| crystal | symmetry | system | theory | remark | average volume per atom [Å³/atom] | expt. |
|---|---|---|---|---|---|---|
| K2PbGeBr6 | R3 | - | PBEsol | - | 34.4 | - |
| Zn3CdSSe2Te | P1 | +1.6% uniaxial strain along [001] | Stillinger-Weber (force field) | - | 24.8 | - |
| Nb5Ta | C2/m | - | PBEsol | - | 17.5 | - |
| WRuCoNi | Pmmm | +2% biaxial strain in the (001) plane | HSE06 | - | 12.9 | - |
| HgSe | Cmc2_1 | - | HISS | - | 28.8 | HgSe (F-43m): volume 28.15 Å³/atom (diffraction) |
| AlB7N8 | P3m1 | -0.5% biaxial strain in the (0001) plane | r²SCAN | - | 6.4 | - |
| Ga2NP | Pmc2_1 | - | r²SCAN | - | 15.4 | - |
| SnTe | P3m1 | - | rev-vdW-DF2 | - | 35.3 | SnTe (Fm-3m): volume 31.55 Å³/atom (diffraction) |
| Hf3TiCN3 | Pm-3m | - | LDA | - | 11.0 | - |
| Ta2SiGe3 | Cm | - | PET-OMAD-S (machine-learned potential) | - | 15.5 | - |
| Sr3As2 | P-3m1 | - | r²SCAN | doubtful: it relaxed to a cell whose proportions differ from the given one's by over 8% | 33.4 | - |
| Sc2O2S | P-3m1 | -3% uniaxial strain along [0001] | N12 | - | 12.9 | unstrained Sc2O2S (P63/mmc): volume 13.43 Å³/atom (diffraction) |